First-principles data

Formula	Space group	Case	Method	Formation energy from the elements [eV atom⁻¹]	observed
ordered Hg2AsI0.5Cl0.5	Pmma	-	r2SCAN+D4	-0.25	-
Li3Tc2Si4	P-3m1	-	GGA-PBEsol	-0.28	-
Mg2PdSi	F-43m	-	r²SCAN	-0.25	-
ThZr(CN2)N2	R3m	-	r²SCAN	-1.28	-
K2ThI6	P-31m	-	r2SCAN+rVV10	-1.52	-
V3Te4	C2/m	non-spin-polarized	r2SCAN+rVV10	-0.33	-
A-type Pr2O3	-	-	r²SCAN	-3.55	formation enthalpy = -1810 kJ/mol (powder, 298.15 K, assessed solution calorimetry)
La2GeBr2	P-3m1	-	r2SCAN+D4	-1.75	-
CeRhGeN	P4/nmm	-	r²SCAN	-1.17	-
NCl3	P63	-	optB86b-vdW	0.29	-
Nb2Au	P4/nmm	-	GGA-PBEsol	-0.13	-
LuYBi2	R-3m	-	r²SCAN	-1.02	-
Rh3In	P63/mmc	-	r²SCAN	-0.20	-
Li2Tl2SiO4	I-42m	-	r²SCAN	-1.94	-
La(CN2)F	P63/mmc	-	r²SCAN	-1.82	-
rock-salt InSb	Fm-3m	-	r2SCAN+rVV10	-0.06	InSb (F-43m): formation enthalpy = -30.5 kJ/mol